Computed values

Formula & Space group & Case & Functional & Remark & Result & experiment \\
\hline
Cd$_5$HgTe$_6$ & C2 & - & r²SCAN & - & E$_{form}$ -0.5 eV per atom & - \\
PdCu$_5$ & Cmmm & - & LDA (VWN) & - & near-Fermi-level density of states (DOS, window half-width ≈ 0.4 eV) 0.313 states/eV per atom & - \\
ordered CuIn$_{1.5}$Ga$_{0.5}$ & P$\bar{4}$m2 & In$_{Ga}^{0}$, 24-atom cell, from the pure elements & HSE06 & doubtful: it includes the strain energy of another functional's geometry & energy of formation 0.0 eV & - \\
MgYSc(100) surface & P4/nmm & 8.4 Å film & PBEsol & - & surface energy γ 1.2 J/m^2 & - \\
Mn6Ge2P & P-62m & (10-10) surface, 21.9 Å film & HSEsol & - & near-Fermi-level density of states (DOS, window half-width ≈ 0.2 eV) 0.420 states/eV per atom; spin polarization near E$_F$ -21.46 %; largest on-site spin moment 4.000 Bohr magnetons & - \\
LaPtAlSi$_2$(100) surface & I4mm & 6.5 Å film & HISS & - & calculated energy band gap 0.0 eV & - \\
Ga$_3$B$_2$NP$_4$(11$\bar{2}$0) surface & R3m & 5.2 Å film & r²SCAN & - & surface energy γ 1.0 J/m^2 & - \\
Ru$_2$AuAl$_3$(110) surface & P4/mmm & 8.7 Å film & MS0 & - & near-Fermi-level density of states (DOS, window half-width ≈ 0.2 eV) 0.345 states/eV per atom & - \\
CaBiO$_3$(010) surface & P2$_1$/c & 9.0 Å film & TM & - & E$_{vac}$ − E$_{CBM}$ 4.2 eV & - \\
B2 CoSi & - & In$_{Co}$, 1 in 16 & r²SCAN & - & near-Fermi-level density of states (DOS, window half-width ≈ 0.4 eV) 0.508 states/eV per atom; spin polarization near E$_F$ -49.77 %; cell spin magnetic moment 10.94 Bohr magnetons; largest on-site spin moment 0.915 Bohr magnetons & - \\
SrRhO$_6$I & P312 & F$_{i}^{0}$, 27-atom cell & mBEEF & - & cell spin magnetic moment 1 Bohr magnetons; largest on-site spin moment 0.215 Bohr magnetons & - \\
Ta$_5$Mo$_3$(010) surface & C2/m & 4.8 Å film & r²SCAN & - & near-Fermi-level density of states (DOS, window half-width ≈ 0.2 eV) 0.693 states/eV per atom & - \\
Sb2SeTe2 & P21/m & - & HSE06+D3(BJ) & - & calculated largest energy gap near the Fermi level 0.611 eV; calculated electronic gap between occupied and empty levels 0.611 eV & Sb2SeTe2 (alloy, R-3m): band gap = 0.24 eV (300 K, infrared transmission) \\
rutile MgF$_2$(110) surface & - & 9.8 Å film & r2SCAN+D4 & - & E$_{vac}$ − E$_{CBM}$ 2.4 eV & - \\
TaPd$_2$Cu(100) surface & I4/mmm & 7.7 Å film & HSE06 & doubtful: it includes the strain energy of another functional's geometry & surface energy γ 2.2 J/m^2 & - \\
LaScGa$_2$ & P4/mmm & Va$_{Sc}^{0}$, 32-atom cell & r²SCAN & - & near-Fermi-level density of states (DOS, window half-width ≈ 0.4 eV) 0.637 states/eV per atom & - \\
Co$_4$Cu$_3$PtNi$_6$ & P1 & - & PBEsol & - & net magnetic moment μ 0.7 Bohr magnetons per atom & - \\
NbMnRuIr(110) surface & F$\bar{4}$3m & 4.4 Å film & HSE06 & - & near-Fermi-level density of states (DOS, window half-width ≈ 0.2 eV) 0.635 states/eV per atom; spin polarization near E$_F$ 1.35 %; largest on-site spin moment 4.295 Bohr magnetons & - \\
ordered Ba$_{0.5}$Ca$_{1.5}$Ge(110) surface & Pmc2$_1$ & 8.6 Å film & rev-vdW-DF2 & doubtful: it includes the strain energy of another functional's geometry & surface energy γ 0.8 J/m^2 & - \\
SrTl$_3$(111) surface & Pm$\bar{3}$m & 11.3 Å film & optB88-vdW & doubtful: it includes the strain energy of another functional's geometry & surface energy γ 0.5 J/m^2 & - \\
In$_6$Te$_2$Se$_3$S & P3m1 & Sn$_{In}$ (site 6 of 6), 1 in 18 & N12 & doubtful & cell spin magnetic moment 0.173 Bohr magnetons; largest on-site spin moment 0.022 Bohr magnetons & - \\
Y3Pt2AgIn3 & P-62m & (10-10) surface, 20.0 Å film & MACE-MPA-0 (machine-learned potential) & - & surface energy γ 1.1 J/m^2 & - \\
In4Ga2AsSb5 & P3m1 & - & r²SCAN & - & a 4.471 angstrom; c 22.19 angstrom & - \\
TiMo3S6Te2 & P1 & neutral S vacancy (site 5 of 6), 24-atom cell, from the pure elements & PET-OMat-S (machine-learned potential) & doubtful: it includes the strain energy of another functional's geometry & energy of formation 3.0 eV & - \\
Zr2NiGeSi & C2/m & - & r²SCAN & - & a 9.887 angstrom; lattice constant b 3.905 angstrom; c 9.617 angstrom; mass per unit volume 6.927 g/cc; average nearest-neighbor distance 2.499 angstrom; cell angle beta (conventional cell) 118.0 ° & - \\
α-NiMoO$_4$ & - & Ta$_{Mo}$ (site 1 of 2), 1 in 4 & PBEsol & - & cell spin magnetic moment 7 Bohr magnetons; largest on-site spin moment 1.496 Bohr magnetons & - \\
HgZn$_2$Te$_3$ & Cc & As$_{Te}$ (site 2 of 3), 16.7% As & r²SCAN & - & a 7.530 angstrom; lattice constant b 13.10 angstrom; c 7.554 angstrom; average nearest-neighbor distance at the 4-coordinate dopant site 2.457 angstrom; relative variation of the volume per atom -4.360 % & - \\
PtPd$_2$Ag$_3$ & P$\bar{3}$m1 & Va$_{Ag}^{0}$, 36-atom cell, from the pure elements & r2SCAN-L & doubtful: it includes the strain energy of another functional's geometry & energy of formation 1.1 eV & - \\
InAl$_4$AsSb$_2$P$_2$ & Imm2 & - & r2SCAN+D3(BJ) & - & reciprocal of the direction-averaged inverse hole effective mass 0.317 m_0 & - \\
AuCu4 & I4/m & (110) surface, 4.1 Å film & r²SCAN & - & surface energy γ 1.7 J/m^2 & Cu0.8Au0.2 (alloy): mean surface energy = 1.16 J/m² (1123 K) \\
Sc5HfN6 & C2/m & - & r²SCAN & - & near-Fermi-level density of states (DOS, window half-width ≈ 0.4 eV) 0.124 states/eV per atom & - \\
CeZnPO & R-3m & N substituting for O, 1 in 8 & PBEsol & - & near-Fermi-level density of states (DOS, window half-width ≈ 0.4 eV) 1.574 states/eV per atom; spin polarization near E$_F$ 68.08 %; cell spin magnetic moment 6.997 Bohr magnetons; largest on-site spin moment 0.712 Bohr magnetons & - \\